DFT results

| Crystal | Space group | System | Functional | Remark | Atomic volume [Å^3/atom] | lab value |
|---|---|---|---|---|---|---|
| NbMoN2 | P63/mmc, hexagonal | - | DFT (LDA) | - | 10.0 | - |
| Sr2PtWO6 | I4/m, tetragonal | - | DFT-PBE | - | 14.0 | - |
| ScNbPS2 | R3m, rhombohedral | -1.5% (0001) biaxial strain | optB88-vdW | - | 19.3 | - |
| Mg2LiIr3In2 | P-4m2, tetragonal | - | DFT-PBEsol | - | 16.0 | - |
| GeSi3O8 | P2/m, monoclinic | - | revPBE | - | 8.7 | - |
| Ba2TiNbO6 | P4/mmm | - | MACE-MPA-0 (machine-learned potential) | - | 13.8 | - |
| Zr2WVN4 | Cm, monoclinic | - | DFT-PBEsol | - | 10.7 | - |
| Bi2O5 | Cmmm | - | DFT-PBEsol | - | 16.9 | - |
| ZrSnSe4 | P-3m1, trigonal | - | r²SCAN+D3(BJ) | - | 25.9 | - |
| HfNbO4 | I41/a | - | DFT-r2SCAN | - | 11.0 | - |
| h-ScN | - | - | SCAN | - | 13.3 | ScN (Fm-3m): volume = 11.46 Å³/atom (diffraction) |
| Nb | Im-3m | - | DFT-PBE | - | 18.1 | volume = 17.98 Å³/atom (diffraction) |
| Sn2Si6C5Ge3 | P3m1, trigonal | - | rev-vdW-DF2 | - | 15.4 | - |
| HfW2CN2 | P3m1, trigonal | external pressure of 6 GPa | PET-OMat-S (machine-learned potential) | - | 10.7 | - |
| MgMn6Sn6 | P6/mmm, hexagonal | -1.5% (0001) biaxial strain | DFT-PBEsol | - | 16.5 | - |
| Pd3Cu | Cmmm, orthorhombic | - | EAM (force field) | - | 14.1 | - |
| TaNbN2 | Pmm2 | at 5 GPa | revPBE | - | 10.9 | - |
| CdHgSSe | R3m, rhombohedral | external pressure of 2 GPa | PET-MAD-S 1.6 (machine-learned potential) | - | 26.5 | - |
| CsKAgBiBr6 | F-43m | +1.5% biaxial strain in the (110) plane | DFT-PBEsol | - | 35.2 | - |
| Cd3AsSb | Pm-3m, cubic | - | SevenNet-0 (machine-learned potential) | - | 29.3 | - |
| FeCoPtMn | Pmmm, orthorhombic | - | DFT-PBEsol | not the ground state | 11.8 | - |
| PbAl2SnO6 | R32, rhombohedral | - | DFT-r2SCAN | - | 10.7 | - |
| wurtzite CdO | - | - | DFT-PBE | - | 17.1 | CdO (Fm-3m): volume = 12.94 Å³/atom (diffraction) |
| MgO | P63/mmc, hexagonal | - | DFT (LDA) | - | 16.5 | MgO (Fm-3m): volume = 9.44 Å³/atom (diffraction) |
| MnCoPt6 | P4/mmm, tetragonal | - | DFT-PBEsol | - | 14.3 | - |
| ScInSiGeO7 | P1, triclinic | +1.2% (001) biaxial strain | DFT-PBEsol | - | 12.4 | - |
| hexagonal close-packed Ag | - | initial structure: hcp | GFN1-xTB (tight binding) | - | 18.9 | volume = 17.81 Å³/atom (diffraction) |
| Co5Ni3SiGe3 | P3m1, trigonal | external pressure of 4 GPa | DFT-PBEsol | - | 10.9 | - |
| InAuSb2 | P-4m2, tetragonal | - | DFT-PBE | - | 33.8 | - |
| TaNb3N4 | Pmm2, orthorhombic | -1% (001) biaxial strain | PET-MAD-S 1.6 (machine-learned potential) | - | 10.5 | - |
| SiGe | Cm, monoclinic | -1.6% (010) biaxial strain | DFT-PBE | - | 21.6 | - |
| Cu2SnS3 | Cm, monoclinic | +2% uniaxial strain parallel to [100] | SevenNet-l3i5 (machine-learned potential) | - | 20.8 | unstrained Cu2SnS3 (Cc): volume = 20.06 Å³/atom (293 K, diffraction) |